Computed values

Calculations on Mg2PbCl6 [P-31m] ((0001) biaxial strain, ε = +1.5%) with PBEsol (remark: doubtful) yield a harmonic mean of the directional hole effective masses of 1.185 m₀.

With r2SCAN+rVV10, we obtain for WSn2S6 [C2/m] (+1% uniaxial strain along [010]) an average volume per atom of 22.5 Å^3/atom.

Calculations on rock-salt indium mononitride [Fm-3m] ((001) biaxial strain, ε = -2.4%) with GFN1-xTB (tight binding) (remark: without LO-TO splitting) yield a highest Γ-point phonon frequency of 302 cm^-1. Experiment gives InN (F-43m) a highest zone-centre phonon of 457 cm⁻¹ (film, Raman scattering).

Calculations on V2SiAs2S2 [P-6m2] with PET-MAD-S 1.6 (machine-learned potential) yield an average volume per atom of 17.8 Å^3/atom.

With LDA, we obtain for MoTe2 [P21/m] a DOS within ~0.4 eV of EF of 0.377 states/eV per atom.

Calculations on hexagonal-diamond Ge [P63/mmc] with Tersoff (force field) (remark: without LO-TO splitting) yield a highest Γ-point phonon frequency of 330 cm^-1. Measurements on Ge (P63/mmc) find a highest zone-centre phonon of 299 cm⁻¹ (4-layer polytype, powder, Raman).

Calculations on Fe3Ge [Pm-3n] with r2SCAN yield a 589 nm reflectivity of 61.96 %, a refractive index at 589 nm of 3.493, a 589 nm extinction coefficient of 4.068, a refractive index at 193 nm of 1.919 and a 193 nm extinction coefficient of 1.957.

Calculations on ZnTe [P6422] with LDA yield a calculated Eg^dir of 0.209 eV. Experiment gives ZnTe (cubic, F-43m) a band gap of 2.26 eV (300 K).

Calculations on InAl5As3P3 [P3m1] with GFN1-xTB (tight binding) yield an average volume per atom of 22.3 Å^3/atom.

Calculations on CsAgAu2Se2 [C2/m] ((001) biaxial strain, ε = -0.8%) with PBEsol yield an average volume per atom of 30.7 Å^3/atom.

With HSE06+D3(BJ), we obtain for C12H12S4 [P21/c] (under 4 GPa pressure) (remark: doubtful: the cell isn't fully relaxed) a calculated Eg^dir of 1.927 eV and a harmonic mean of the directional hole effective masses of 0.615 m₀.

Calculations on HfV2SiC4 [P3m1] with optB88-vdW yield a DOS within ~0.2 eV of EF of 0.676 states/eV per atom.

With SOGGA11, we obtain for Ag6ZnGa [P-6m2] a ΔHf of -0.02 eV atom⁻¹.

With r2SCAN, we obtain for In3Al2B2N7 [I4mm] a DOS within ~0.4 eV of EF of 0.134 states/eV per atom.

Calculations on Rb3RhO4 [I4/mmm] (-3% uniaxial deformation along [100]) with r2SCAN yield a net magnetic moment μ of 0.25 μB per atom.

Calculations on TiTaNi2Al4 [Pmm2] with PBEsol yield a DOS within ~0.2 eV of EF of 0.714 states/eV per atom, a G_VRH of 49.90 GPa, a Hill-averaged Young's modulus of 134.4 GPa, a Poisson's ratio (Hill) of 0.347, a longitudinal sound velocity vl (polycrystalline) of 5.662 km s⁻¹ and a transverse sound velocity vt of the polycrystalline aggregate of 2.740 km s⁻¹.